cubic CeBaO₃ / HSE06 / net magnetic moment: 0.00 μB per atom
Al₃Sr (#194) / r²SCAN / net magnetic moment: 0.00 μB per atom
Co₂UGe₂ (#139) / r²SCAN / net magnetic moment: 0.06 μB per atom
huntite-type CeFe₃B₄O₁₂ / r²SCAN+U / net magnetic moment: 0.00 μB per atom
Ir₄Cu₃O₁₂ (#204) / r²SCAN (remark: the magnetic order is undecided) / net magnetic moment: 0.27 μB per atom
RbCuHfTe3 (P21/m) / r²SCAN / net magnetic moment: 0.00 μB per atom
TcMg₂Sc₃ (#65) / r²SCAN / net magnetic moment: 0.00 μB per atom
Ti3MoN4 (Pm-3m) / r²SCAN / net magnetic moment: 0.00 μB per atom
Pt₃SrO₆ (#65) / r²SCAN / net magnetic moment: 0.00 μB per atom
Mn5ZnGa4 (P-1) / r²SCAN / net magnetic moment: 0.00 μB per atom
PbSbO₂I (#107) / HSE06+D3 / net magnetic moment: 0.00 μB per atom
Th₄Ce₃O₁₄ (#12) / r²SCAN / net magnetic moment: 0.00 μB per atom
RhRuSc₂ (#225) / r²SCAN / net magnetic moment: 0.00 μB per atom
Si2Se (Pmmn) / optB86b-vdW / net magnetic moment: 0.00 μB per atom
TaLiTeO₆ (#163) / r²SCAN / net magnetic moment: 0.00 μB per atom
RbScS2 (P63/mmc) / r²SCAN / net magnetic moment: 0.00 μB per atom
NiGaSn (F-43m) / PBEsol / net magnetic moment: 0.00 μB per atom
AlCuSm (#189) / PBEsol (remark: 4f moments left out) / net magnetic moment: 0.00 μB per atom
CoTa₄As (#124) / r²SCAN+rVV10 / net magnetic moment: 0.00 μB per atom
Bi₂ZnZr₆ (#189) / r²SCAN / net magnetic moment: 0.00 μB per atom
AlB2-type NbB₂ (#191) / r²SCAN / net magnetic moment: 0.00 μB per atom
columbite-type Nb₂NiO₆ / r²SCAN+U (remark: the magnetic order is undecided) / net magnetic moment: 0.22 μB per atom
Ga₄IrSr (#51) / r²SCAN / net magnetic moment: 0.00 μB per atom
Lu₃B₅O₁₂ (#53) / r²SCAN / net magnetic moment: 0.00 μB per atom
InGeO₂ (#160) / r²SCAN / net magnetic moment: 0.00 μB per atom
CuInAl4S8 (R3m) / r²SCAN / net magnetic moment: 0.00 μB per atom
ordered CsIn₀.₅Al₀.₅F₃ (#225) / HSE06 / net magnetic moment: 0.00 μB per atom
hollandite-type Ir₄KO₈ (#87) / r²SCAN (remark: the magnetic order is undecided) / net magnetic moment: 0.23 μB per atom
RhTe₆I₃ (#167) / HSE06+D3 / net magnetic moment: 0.00 μB per atom
rhombohedral Bi (R-3m) / r²SCAN+D4 / net magnetic moment: 0.00 μB per atom
ThBN (#63) / r²SCAN / net magnetic moment: 0.00 μB per atom
alpha-CoV2O6 (C2/m) / r²SCAN+U / net magnetic moment: 0.00 μB per atom [measured: saturation moment per atom = 0.5 μB (powder, in a saturating field, 2 K, SQUID-VSM)]